PBEsol gives CaCuGa [Pnma, no. 62] a shear elastic modulus of 30 GPa and a modulus of elasticity in tension of 79 GPa.
r2SCAN predicts that Nb₂GeB₃ [Cmcm, no. 63] has a shear elastic modulus of 172 GPa and a modulus of elasticity in tension of 411 GPa.
r2SCAN predicts that KC₂HO₂N₁₀·H₂O [P2₁/c, no. 14] has a shear elastic modulus of 8 GPa and a modulus of elasticity in tension of 21 GPa.
r2SCAN predicts that GaZr₄N₄ [R3m, no. 160] has a shear elastic modulus of 116 GPa and a modulus of elasticity in tension of 295 GPa.
r2SCAN gives Rb₂Ba₂₂Si₈O₃₉ [P4/m, no. 83] a shear elastic modulus of 36 GPa and a modulus of elasticity in tension of 94 GPa.
r2SCAN gives Ti₂In₂N [R3̄m, no. 166] a shear elastic modulus of 56 GPa and a modulus of elasticity in tension of 145 GPa.
r2SCAN gives Gd(OH)Se [P2₁/m, no. 11] a shear elastic modulus of 28 GPa and a modulus of elasticity in tension of 73 GPa.
r2SCAN predicts that B2 ScAl [Pm-3m] has a shear elastic modulus of 47 GPa and a modulus of elasticity in tension of 119 GPa.
r2SCAN gives CsTa₉GaTe₄ [P4/mmm, no. 123] a shear elastic modulus of 30 GPa and a modulus of elasticity in tension of 76 GPa.
r2SCAN+rVV10 gives VO₂F·H₂O [Pc, no. 7] a shear elastic modulus of 31 GPa and a modulus of elasticity in tension of 74 GPa.
r2SCAN+rVV10 gives LiLa₂FeO₆ [R3̄, no. 148] a shear elastic modulus of 64 GPa and a modulus of elasticity in tension of 166 GPa.
r2SCAN predicts that Hf₂Pt₂N [P3̄m1, no. 164] has a shear elastic modulus of 59 GPa and a modulus of elasticity in tension of 159 GPa.
r2SCAN gives Ba6CaNi2W3O18 [P-3m1] a shear elastic modulus of 73 GPa and a modulus of elasticity in tension of 185 GPa.
r2SCAN predicts that Zr₂Mn₃Si [P6₃/mmc, no. 194] has a shear elastic modulus of 84 GPa and a modulus of elasticity in tension of 190 GPa.
r2SCAN gives NiIn3 [Cmcm] a shear elastic modulus of 28 GPa and a modulus of elasticity in tension of 75 GPa.
r2SCAN+rVV10 gives IrSiTe3 [P-31m] a shear elastic modulus of 15 GPa and a modulus of elasticity in tension of 40 GPa.
r2SCAN+rVV10 predicts that NbReO₆ [P2₁, no. 4] has a shear elastic modulus of 38 GPa and a modulus of elasticity in tension of 92 GPa.
PBEsol predicts that orthorhombic calcium metagermanate perovskite has a shear elastic modulus of 107 GPa and a modulus of elasticity in tension of 269 GPa. In experiments on it, the shear modulus is 109.5 GPa (ultrasonic interferometry with synchrotron X-rays).
r2SCAN gives TaPt₇ [P6̄m2, no. 187] a shear elastic modulus of 69 GPa and a modulus of elasticity in tension of 192 GPa.
r2SCAN predicts that ZrIrAu [Cmcm] has a shear elastic modulus of 38 GPa and a modulus of elasticity in tension of 106 GPa.
r2SCAN predicts that Ti2NbRh2Au2 [I4/mmm] has a shear elastic modulus of 54 GPa and a modulus of elasticity in tension of 148 GPa.
r2SCAN+rVV10 predicts that Na2ZrGe2O7 [P-1] has a shear elastic modulus of 36 GPa and a modulus of elasticity in tension of 94 GPa.
r2SCAN+rVV10 predicts that Cs3Ga7Ge6As4 [F-43m] has a shear elastic modulus of 47 GPa and a modulus of elasticity in tension of 110 GPa.
r2SCAN+rVV10 predicts that RbSeS [P-1] has a shear elastic modulus of 6 GPa and a modulus of elasticity in tension of 16 GPa.
PBEsol predicts that La₂Cu₃O₆ [Cmmm, no. 65] has a shear elastic modulus of 56 GPa and a modulus of elasticity in tension of 148 GPa.
r2SCAN gives NaRuO₃ [Pnma, no. 62] a shear elastic modulus of 98 GPa and a modulus of elasticity in tension of 244 GPa.
r2SCAN predicts that Al₃TaN₄ [P6₃mc, no. 186] has a shear elastic modulus of 135 GPa and a modulus of elasticity in tension of 341 GPa.
r2SCAN gives Nd₈Al₃N₆ [P3̄m1, no. 164] a shear elastic modulus of 70 GPa and a modulus of elasticity in tension of 173 GPa.
r2SCAN gives TaGaAs [I4/mmm] a shear elastic modulus of 88 GPa and a modulus of elasticity in tension of 221 GPa.
r2SCAN+rVV10 gives Cs₃Ag₂H₄Br₄F₅ [P4̄2m, no. 111] a shear elastic modulus of 7 GPa and a modulus of elasticity in tension of 18 GPa.
r2SCAN predicts that Ba₃Lu₃H₂O₆F [C2, no. 5] has a shear elastic modulus of 54 GPa and a modulus of elasticity in tension of 137 GPa.
r2SCAN+rVV10 predicts that Rb₂NaGdH₆ [Fm3̄m, no. 225] has a shear elastic modulus of 15 GPa and a modulus of elasticity in tension of 36 GPa.